- rhombohedral calcium manganese oxide Ca6Mn5O15 (space group R32): PBE+U volume 12.5 A^3/atom
- orthorhombic Ag-Ni-Sn compound Ag2NiSn (space group Pmm2), +4.5% biaxial strain in the (001) plane: DFT-PBE volume 17.8 A^3/atom
- alpha-SnCN2H5I3 (space group Amm2), +3% uniaxial strain along [010]: DFT (r2SCAN) volume 21.7 A^3/atom; vs measured: unstrained SnCN2H5I3 (Amm2): volume = 21.13 Å³/atom (340 K, diffraction)
- orthorhombic cadmium mercury telluride Cd2HgTe3 (space group C222): MACE-MPA-0 (machine-learned potential) volume 36.9 A^3/atom
- monoclinic ordered MgSe0.25Te0.375S0.375 (space group Pm): DFT-PBE volume 27.9 A^3/atom
- W6Mo (space group Fmmm), -0.75% uniaxial strain along [010]: PET-OMat-S (machine-learned potential) volume 16.1 A^3/atom
- CuPt-ordered In0.5Ga0.5Sb: DFT (r2SCAN) volume 32.1 A^3/atom
- TiVW2N2 (space group C2221), -3% biaxial strain in the (001) plane: PET-OMat-S (machine-learned potential) volume 11.4 A^3/atom